Simulation summary

PET-MAD-S 1.6 (machine-learned potential) predicts that a sheet of TiMoReS6 (space group Cm) (1 layer) (remark: doubtful: it includes the strain energy of another functional's geometry) has an E_f of -1.0 eV/atom. r²SCAN predicts that a neutral aluminum vacancy defect in Ca2AlGeAs (space group P-1) (30-site supercell, all Δμ = 0 relative to the elemental phases) has an energy of formation of 1.9 eV. GGA-PBEsol gives MoMnFeAl (space group F-43m) a unit-cell parameter a of 5.804 Å, a ρ of 7.939 g/cm³, a mean nearest-neighbour distance of 2.513 Å and a shortest interatomic distance of 2.513 Å. HSE gives Ti2CoCu3Al2 (space group Pm) a DOS near EF (about ±0.4 eV) of 0.430 states/eV per atom. GGA-PBEsol gives A15 Nb3Sn (space group Pm-3n) a unit-cell parameter a of 5.259 Å. Experimentally, it has a = 5.289 Å. DFT-LDA predicts that a tin-for-silicon substitution (next to 2 Fe and 7 Zr) in Zr3Fe2Si3 (space group Cmcm) (1 out of 18) has a DOS near EF (about ±0.4 eV) of 0.835 states/eV per atom. HISS predicts that the (100) surface of Au3Ag5 (space group I-4m2) (4.1 Å thick film) (remark: doubtful: it includes the strain energy of another functional's geometry) has a surface energy γ of 1.0 J/m². SCAN+rVV10 predicts that the (11-20) surface of BaPd2Au (space group R-3m) (6.9 Å thick film) has a WF of 3.6 eV. r²SCAN predicts that the (100) surface of ZrPd7As2 (space group I4/mmm) (8.1 Å film) has a WF of 4.5 eV. r²SCAN gives neutral copper at an interstitial site in GeO2 (space group Ima2) (36-site supercell) a maximum host-atom displacement of 0.079 Å. HSE gives the (11-20) surface of SrCuBi (space group P63/mmc) (9.2 Å thick film) an E_vac − E_CBM of 3.0 eV. MS1 gives the (100) surface of Mg2IrSi2 (space group P4/mbm) (6.2 Å thick film) (remark: doubtful: it includes the strain energy of another functional's geometry) a surface energy γ of 1.5 J/m². HSE predicts that I substituting for Te (site 2 of 4) in CdHg2Te3 (space group Pmm2) (1 in 12) has a calculated largest energy gap near the Fermi level of 0.365 eV and a calculated highest occupied to lowest unoccupied eigenvalue gap of 0.000 eV. MS-B86bl gives Sb substituting for Se (next to 3 Zr) in Hf2ZrSe2Te4 (space group P3m1) (1 in 8) a DOS near EF (about ±0.4 eV) of 0.233 states/eV per atom. vdW-DF-cx gives the (100) surface of KPbF2Br (space group Cmcm) (5.9 Å film) an E_vac − E_CBM of 2.5 eV. r²SCAN gives CrRh3 (space group P-6m2) a unit-cell parameter a of 2.668 Å, a lattice parameter c of 8.540 Å, a ρ of 11.38 g/cm³, a mean nearest-neighbour distance of 2.557 Å and a shortest interatomic distance of 2.520 Å. BEEF-vdW gives a neutral O vacancy in Ti3ZnO (space group Cmcm) (30-atom cell, from the pure elements) (remark: doubtful: it includes the strain energy of another functional's geometry) an energy of formation of 5.8 eV. DFT-LDA gives Hf3TiN2 (space group Amm2) a DOS near EF (about ±0.4 eV) of 0.470 states/eV per atom. HISS gives the (11-20) surface of PtNi3Al6 (space group P3m1) (4.1 Å thick film) a calculated band-gap energy of 0.0 eV. SOGGA11 predicts that Hg substituting for Ga (site 1 of 3) in Ga5AlN6 (space group Pmm2) (1 in 20) (remark: doubtful: it includes the strain energy of another functional's geometry) has a substitution energy E_sub of 5.2 eV. GGA-PBEsol gives a platinum-for-zinc substitution in Zn2SiO4 (space group I-42d) (1 out of 8) a substitution energy E_sub of 5.5 eV. PBEsol+D3 predicts that a sheet of Sb2SSe2 (space group R3m) (1 layer) (remark: doubtful) has an E_vac − E_CBM of 5.5 eV. PET-OMAD-S (machine-learned potential) predicts that HfZr4Al (space group Amm2) has a vt (polycrystal) of 2.518 km/s and a θD from the mean sound velocity of 302.5 K. GGA-PBEsol gives the (11-20) surface of UCu2P2 (space group P-3m1) (7.7 Å thick film) a WF of 3.8 eV. MACE-MPA-0 (machine-learned potential) gives the (100) surface of La2Cu2Ga (space group Immm) (4.3 Å thick film) a surface energy γ of 0.9 J/m². HSE gives the (100) surface of Y2ZrCo2 (space group Immm) (3.8 Å thick film) (remark: doubtful: it includes the strain energy of another functional's geometry) a surface energy γ of 1.2 J/m². r²SCAN predicts that a germanium-for-indium substitution (site 3 of 3) in Ca2In8Ga (space group Cmmm) (1 out of 24) has a substitution energy E_sub of 0.5 eV. SevenNet-l3i5 (machine-learned potential) predicts that TiRu3Al2 (space group P4/mmm) has a Hill-averaged shear modulus GH of 76.84 GPa, a Hill Young's modulus EH of 207.8 GPa, a C11 of 336.8 GPa, a C12 of 174.4 GPa, a C13 of 174.7 GPa and a C33 of 392.8 GPa. GGA-PBEsol gives the (110) surface of Nb5In (space group P4/mmm) (4.8 Å thick film) a WF of 4.5 eV. r²SCAN predicts that Sc4PAsBi2 (space group Imma) has an atomic volume of 23 Å³ per atom. r²SCAN+rVV10 predicts that Li3TaNb2Co3Al3 (space group Cc) has an E_f of -0.1 eV/atom. r²SCAN+rVV10 predicts that a bismuth-for-ruthenium substitution in 4H-BaRuO3 (1 out of 8) has a substitution energy E_sub of 1.4 eV.